Q: What does HSE give for ZnCs3Br5 [I4/mcm, #140]?
A: The calculated band-gap energy is 4.98 eV.

Q: What does HSE give for NbRbTeO6 [Imma, #74]?
A: The calculated minimum direct band gap is 4.46 eV and the bandgap calculated with spin–orbit coupling (SOC) is 4.13 eV.

Q: What does r2SCAN+rVV10 give for Zr2CsBTe2 [P-3m1, #164]?
A: The bulk modulus B0 is 65 GPa.

Task: estimate the r2SCAN+rVV10 result for La2Se2S [Pnma].
Answer: average volume per atom 27.0 Å^3/atom

Q: What does r2SCAN+rVV10 give for H7ONGe2Cl6 [R3, #146]?
A: The mass density is 2.31 g/cc and the E_coh per atom is 3.21 eV/atom.

Q: What does r²SCAN give for Al22Zn7O40 [P1, #1]?
A: The average volume per atom is 9.4 Å^3/atom.

Q: What does r2SCAN, against HSE06's band edges give for a boron-on-silicon substitution in ZnSiN2 [I-42d, #122]?
A: The position of the defect's donor level below E_CBM is 3.77 eV, the EA − EV for B is 1.10 eV and the trap depth of the deepest defect level, relative to the nearest band edge is 1.10 eV.

Task: estimate the r²SCAN result for Rh2Ir2Si3Sb [P21/c].
Answer: mass density 10.94 g/cc, decomposition energy (negative if stable) 13 meV/atom, E_coh per atom 5.93 eV/atom and Fermi-level density of states 0.18 per eV per atom

Q: What does r²SCAN give for the In2O3(0001) surface [R-3, #148]?
A: The surface energy per unit area is 1.42 J/m².

Task: estimate the r2SCAN+rVV10 result for CsZr6BCl14 [Cmce].
Answer: net magnetization 0.00 μB per atom

Q: What does r²SCAN give for the SnIrRh2MgGe(102) surface [Pnma, #62]?
A: The surface energy per unit area is 1.39 J/m².

Q: What does r2SCAN+U give for FeAsO4 [Pnma, #62]?
A: The maximum local magnetic moment is 3.96 Bohr magnetons, the magnetization is 0.00 T and the energy gain of the FM state over the most stable alternative spin configuration is -62 meV per magnetic atom.
Measurements on FeAsO4 (P21/c) find an ordered moment of 4.01 μB (for Fe, 4.2 K, time-of-flight neutron powder diffraction).

Q: What does the study of adsorption in BEEF-vdW (on RPBE's structures) give for the Ir3RuCs2SiAs3(001) surface [P1, #1] (slab: large)?
A: The BEEF-vdW uncertainty in the adsorption energy of CO is 0.18 eV.

Task: estimate the r²SCAN result for the ordered BeSiSb0.5As1.5(310) surface [C2, #5] (remark: may be polar).
Answer: surface energy per unit area 1.04 J/m²

Q: What does r²SCAN give for the face-centered cubic Th(111) surface?
A: The vacuum work function is 3.52 eV.
As measured, Th (Fm-3m) has a work function of 3.4 eV (Richardson-Dushman fit, thermionic emission).

Task: estimate the RPBE result for the La3Ge2Si(010) surface [Pnma, #62].
Answer: adsorption energy of atomic nitrogen at the GGA-RPBE level -1.16 eV